With DFT-PBEsol, we obtain for a Hf atom occupying a Nb lattice site in ferroelectric LiNbO3 (1 in 8) a length of lattice vector a of 5.147 Å, a c-axis lattice parameter of 13.88 Å, a ⟨d⟩ from the doped site to its 6 NNs of 2.062 Å and a relative change in mean atomic volume of 0.989 %. Calculations on an ultrathin sheet of TaSeS (R3m) (2 layers) with DFT (LDA) yield a density of states within about 0.2 eV of the Fermi energy of 0.645 states/eV per atom. Calculations on LaAu2Si2 (I4/mmm) with DFT-PBE yield a density of states within about 0.4 eV of the Fermi energy of 0.291 states/eV per atom. With PBE+D3(BJ), we obtain for an ultrathin sheet of Sb2STe2 (R3m) (2 layers) a mean distance to the closest neighbouring atom of 2.899 Å, a vertical distance between the top and bottom atoms of 16.83 Å and a mean interlayer distance of 9.695 Å. With SevenNet-0 (machine-learned potential), we obtain for Li4Zn2SiGeO8 (Pm) a largest normal-mode wavenumber at the simulation cell's Brillouin-zone center of 852.6 1/cm. With LAK, we obtain for BiSbSeTe2 (Cm) a directionally averaged hole effective mass (harmonic mean) of 0.075 m₀. Calculations on CdZnCl4 (C2/m) with PET-OMAD-S+D3(BJ) (machine-learned potential) yield a V/N of 21.6 Å^3/atom. Calculations on a neutral Mo-site vacancy (site 2 of 2) in W3AlMo2N6 (Cm) (36-atom cell, from the pure elements) with DFT-r2SCAN (remark: doubtful: it includes the strain energy of another functional's geometry) yield an energy of formation of -0.01 eV. Calculations on GaF3(10-10) (R-3c) (4.3 Å film) with HSE06@PBE yield an EA of 5.21 eV. Calculations on the (001) surface of rock-salt LaAs (Fm-3m) (9.2 Å film) with DFT-r2SCAN yield a surface energy per unit area of 0.63 J/m^2. Calculations on the (100) surface of IrNiGe2 (Pmn21) (7.2 Å film) with DFT-PBEsol yield a surface energy per unit area of 1.85 J/m^2. With DFT-r2SCAN, we obtain for CoAs(010) (Pnma) (6.9 Å film) a theoretical band gap Eg of 0.00 eV. When bulk CoAs (Pnma) is measured, the band gap is 0 eV (a metal, no gap).